{"formula": "Sn3PtS6Se2", "sg": "Cm", "xc": "r2SCAN+D3(BJ)", "ΔEf [eV per atom]": -0.53}
{"formula": "PbSiCSn", "sg": "Pmm2", "xc": "DFT-PBEsol", "ΔEf [eV per atom]": 0.40}
{"formula": "intermetallic Ag2In", "sg": "P63/mmc", "xc": "DFT (LDA)", "remark": "doubtful: it includes the strain energy of another functional's geometry", "ΔEf [eV per atom]": -0.01}
{"formula": "fluorite-type PtAl2", "xc": "MS2", "ΔEf [eV per atom]": -0.83, "measured": "formation enthalpy = -252 kJ/mol (quoted from the de Boer and Pretorius compilations)"}